Simulation summary

According to PET-OMAD-S+D3(BJ) (machine-learned potential), HfGeTe4 [Cmc2_1, orthorhombic] (+0.75% equibiaxial strain in (010)) has a volume of 26.3 Å³/atom. Measurements on unstrained HfGeTe4 (Cmc21) find a volume of 29.03 Å³/atom (290 K, diffraction). At the PET-OMat-S (machine-learned potential) level, zincblende InP [F-43m, cubic] (under uniaxial strain of -3% in the [110] direction) shows a volume of 26.0 Å³/atom. Experiment gives unstrained InP (F-43m) a volume of 25.03 Å³/atom (diffraction). According to GGA-PBEsol, Ga6N5P [P3m1] (+1% biaxial strain in the (0001) plane) has a volume of 12.8 Å³/atom. At the GGA-PBE level, HfNbTi2O8 [P-4m2, tetragonal] shows a volume of 10.6 Å³/atom.